DFT results

1. wurtzite CuH: rev-vdW-DF2 lattice constant a 2.848 Å, lattice parameter c 4.574 Å [expt.: a = 2.899, c = 4.623 Å (wurtzite)]
2. NaSc(SeO3)2 [Pnma, #62]: r²SCANh mean atomic volume 14 Å³ per atom [expt.: volume = 14.24 Å³/atom (298 K, diffraction)]
3. BaTi4O9 [Pmmn, #59]: PBE0 lattice constant a 3.772 Å, b 14.545 Å, lattice parameter c 6.309 Å [expt.: a = 3.797, b = 14.532, c = 6.294 Å (X-ray powder diffraction, on the paper's own axes)]
4. gadolinium orthoferrite (GdFeO3): GGA-PBE (remark: of the electrons alone, at long wavelengths) refractive index 3.38, birefringence 0.168
5. Li2SiO3 [Cmc21, #36]: HSE mean atomic volume 10 Å³ per atom [expt.: volume = 9.83 Å³/atom (298 K, diffraction)]
6. tetragonal Cd3P2: vdW-DF2 formation energy per atom -0.1 eV per atom [expt.: formation enthalpy = -27.4 kcal/mol (298 K)]
7. Dy4GaSbS9 [Aea2]: rev-vdW-DF2 mean atomic volume 22 Å³ per atom [expt.: volume = 21.73 Å³/atom (293 K, diffraction)]
8. cotunnite-type ThS2: MS2 formation energy per atom -2.1 eV per atom [expt.: formation enthalpy = -626.3 kJ/mol (298 K)]